{"compound": "GeSeS", "space_group": "P21/c", "method": "r2SCAN+D4", "phononic thermal conductivity κph parallel to the crystallographic a axis at 300 K from the BTE at the r2SCAN level [W/(m·K)]": 0.97, "lattice thermal conductivity along the b axis at 300 K (BTE, r2SCAN) [W/(m·K)]": 2.24, "c-axis lattice thermal conductivity at 300 K from the Boltzmann transport equation with r2SCAN [W/(m·K)]": 3.94, "four-phonon contribution to the total scattering rate of heat-carrying phonons at 300 K (BTE, r2SCAN) [%]": 12.0, "phonon mean-free-path at a normalised accumulated thermal conductivity of 0.5 at 300 K (Peierls–Boltzmann equation, r²SCAN) [nm]": 27.0, "isotopically pure average lattice thermal conductivity at 300 K (r2SCAN, BTE) [W/(m·K)]": 2.44}
{"compound": "NbIBr2Cl", "space_group": "C2/m", "method": "TASK", "computed offset of the lowest direct gap above the band gap from the TASK meta-GGA [eV]": 0.03}
{"compound": "SrCdBi2", "space_group": "I4/mmm", "system": "(105) surface", "method": "r²SCAN", "surface energy γ [J m⁻²]": 0.5}
{"compound": "SrBiO₃", "space_group": "P2₁/c, monoclinic", "system": "temperature: 900, bands: hse06, doping: 19", "method": "r2SCAN's bands fitted to HSE06's (with spin-orbit coupling)", "signed HSE06+SOC energy gap of the underlying bands (negative = overlap) [eV]": 1.23}
{"compound": "Ni2AlO2(BO3)", "space_group": "Pbam", "method": "Meep, on r2SCAN+U with the gap of HSE06", "WGP extinction ratio at λ = 193 nm [dB]": 11.0, "WGP transmittance T at λ = 193 nm [%]": 53}
{"compound": "Cu2InAlSe2S2", "space_group": "P1", "method": "strained cells' stresses (r2SCAN+rVV10)", "longitudinal modulus used as AMSET input [GPa]": 114}
{"compound": "(011) Y₂HfO₅ surface", "space_group": "Cmcm, orthorhombic", "method": "r²SCAN", "surface energy γ [J m⁻²]": 1.1}
{"compound": "Y₄MnSe₇", "space_group": "Cm, monoclinic", "method": "r²SCAN", "magnetic moment [μB/atom]": 0.0}
{"compound": "Sc₂MoO₆", "space_group": "P321, trigonal", "method": "HSE06", "computed smallest direct gap [eV]": 3.78, "computed Eg^SOC [eV]": 3.65}
{"compound": "(0001) indium monotelluride surface", "space_group": "P6₃/mmc, hexagonal", "method": "r2SCAN+rVV10", "surface energy γ [J m⁻²]": 0.1}
{"compound": "LiGeNbO₅", "space_group": "Pnma, orthorhombic", "method": "r2SCAN+rVV10", "average volume per atom [Å³/atom]": 12, "experiment": "volume = 12.18 Å³/atom (diffraction)"}
{"compound": "(123) kesterite copper magnesium tin selenide surface", "method": "r²SCAN", "remark": "may be polar", "surface energy γ [J m⁻²]": 0.5}
{"compound": "CaAgZn", "space_group": "Pnma, orthorhombic", "method": "r²SCAN", "G [GPa]": 17, "tensile modulus [GPa]": 46}
{"compound": "TbBr", "space_group": "R-3m", "method": "r2SCAN+D4", "ρ_calc [g/cm^3]": 6.43, "energy above the lowest-energy combination of other phases [meV/atom]": 12}
{"compound": "Sc₂GeTe₄", "space_group": "C2/m, monoclinic", "method": "r²SCAN", "computed VBM–CBM gap [eV]": 0.5}
{"compound": "(331) iron aluminate spinel surface", "method": "r²SCAN", "remark": "may be polar", "surface energy γ [J m⁻²]": 1.8}
{"compound": "(100) chalcopyrite zinc silicon nitride surface", "method": "r²SCAN", "surface energy γ [J m⁻²]": 2.8}
{"compound": "AuSb4Te7", "space_group": "P-3m1", "method": "HSE06+D3", "computed VBM–CBM gap [eV]": 0.0}
{"compound": "(011̄2) Na₂Sb₄O₁₁ surface", "space_group": "R3̄c, rhombohedral", "method": "r²SCAN", "surface energy γ [J m⁻²]": 1.1}
{"compound": "YCu₂ScTe₄", "space_group": "P2/m, monoclinic", "method": "r²SCAN", "magnetic moment [μB/atom]": 0.0}
{"compound": "InAsSe", "space_group": "Pnma, orthorhombic", "method": "r2SCAN+rVV10", "G [GPa]": 13, "tensile modulus [GPa]": 33}
{"compound": "TaRhSi", "space_group": "Pnma, orthorhombic", "method": "phonons alone in r2SCAN, at 300 K", "electron λ_mfp (300 K, r2SCAN) [nm]": 10.3}
{"compound": "SrAu₂Sb₂", "space_group": "P2₁/m, monoclinic", "method": "PBEsol", "electron-phonon resistivity at 300 K [uOhm cm]": 43}
{"compound": "Y₃Ru₂Cu", "space_group": "P4/mmm, tetragonal", "system": "spin-orbit: if heavy", "method": "phonons alone in r2SCAN, at 300 K", "phonon-limited electrical resistivity at 300 K (r2SCAN, including any spin-orbit correction) [uOhm cm]": 12.96, "electronic mean free path ℓ at T = 300 K from r²SCAN, with any spin–orbit coupling correction included [nm]": 12.1}